MnLiAs [P4/nmm] by PBEsol -> V/N 16.8 A^3/atom [observed: volume 18.72 Å³/atom (diffraction)]
CaRb2H2Cl2 [P4/mmm] by LDA -> V/N 25.4 A^3/atom
Ba3Ru2O7 [I4/mmm], +1% uniaxial strain along [001] by PBEsol -> V/N 13.9 A^3/atom
ReMoS4 [P-3m1] by PBE+D3(BJ) -> V/N 17.0 A^3/atom